[r2SCAN+rVV10] MnGe₃Se₄ (R3m): calculated band gap = 0.4 eV
[HSE06 hybrid DFT] Ag₂ZrCl₆ (P-31m): calculated band gap = 3.5 eV
[HSE06 hybrid DFT] Ba2BiTaO6 (R-3): calculated band gap = 3.6 eV [measured: Ba2BiTaO6 (R-3): band gap = 3.2 eV (film, 40 nm, optical absorption)]
[HSE06 hybrid DFT] W₂TcAsSe₅ (Cm): calculated band gap = 1.4 eV
[DFT (PBEsol)] Ti2NH (P21/m): calculated band gap = 0.0 eV
[r2SCAN meta-GGA] LaRu₂P₂ (I4/mmm): calculated band gap = 0.0 eV [measured: band gap = 0 eV (a metal, no gap)]
[HSE06 hybrid DFT] Cu₂ZrOI₄ (Immm): calculated band gap = 1.0 eV
[HSE06 hybrid DFT] InTaOBr₄ (C2): calculated band gap = 1.4 eV
[DD-r2SCANH with spin-orbit coupling] KCuS (P63/mmc): calculated band gap = 2.1 eV
[PBE0] B₃AsP₂ (R3m): calculated band gap = 2.4 eV
[GW (G0W0@r2SCAN)] barium trisulfide (P-42₁m), start: r²SCAN: calculated band gap = 3.0 eV [measured: BaS3 (P-421m): band gap = 2.51 eV (nanostructure, diffuse reflectance)]
[DFT (PBEsol)] BaAcPt₂Sb₂ (P-3m1): calculated band gap = 0.0 eV
[HSE06 hybrid DFT] strontium pyrotantalate (Cmc2₁): calculated band gap = 4.5 eV [measured: Sr2Ta2O7 (Cmcm): band gap = 4.5 eV]
[DFT (PBE)] ZrRuH (P4/mmm): calculated band gap = 0.0 eV
[r2SCAN+D4] hydrogen iodide (Cmc2₁): calculated band gap = 3.6 eV
[HSE06 hybrid DFT] NaTaS₂ (P6₃/mmc): calculated band gap = 1.0 eV
[DFT (PBE)] CaPt4Si4 (I422): calculated band gap = 0.0 eV
[DD-r2SCANH] cubic dicalcium silicide: calculated band gap = 1.2 eV [measured: Ca2Si (Pnma): band gap = 0.9 eV (298 K)]
[DFT (PBE)] In2SeS (R-3m): calculated band gap = 0.0 eV
[HSE06 hybrid DFT] RbInH4 (I41/a): calculated band gap = 5.1 eV
[r2SCAN+rVV10] Cs₃TaTe₄ (I-43m): calculated band gap = 1.8 eV
[r2SCAN meta-GGA] Ti2NbMo2 (I4/mmm): calculated band gap = 0.0 eV
[r2SCAN+rVV10] příbramite (copper antimony diselenide) (Pnma): calculated band gap = 0.7 eV [measured: optical gap = 1.04 eV (taken as an indirect gap, at an unstated temperature, by diffuse reflectance, on a powder)]
[DFT (PBEsol)] Ca₂CdIn (Fm-3m): calculated band gap = 0.0 eV
[r2SCAN+rVV10] Sr₂Mg₃CdAs₄ (P3m1): calculated band gap = 1.4 eV
[r2SCAN+rVV10] CaLaRu₄Be₄ (P4/mmm): calculated band gap = 0.0 eV
[r2SCAN meta-GGA] SrNpN₃ (Ibam): calculated band gap = 0.5 eV
[DFT (PBEsol)] LiMg2Ga2 (P4/m): calculated band gap = 0.0 eV
[HSE06 hybrid DFT] LiAuS₂ (P4₂/mmc): calculated band gap = 1.1 eV
[HSE06 hybrid DFT] Ag₂CuTaS₄ (P-42m): calculated band gap = 2.8 eV
[HSE06 hybrid DFT] Li₅AgAs₂ (Pm): calculated band gap = 1.2 eV
[r2SCAN meta-GGA] La₄PtO₅ (P-3m1): calculated band gap = 2.0 eV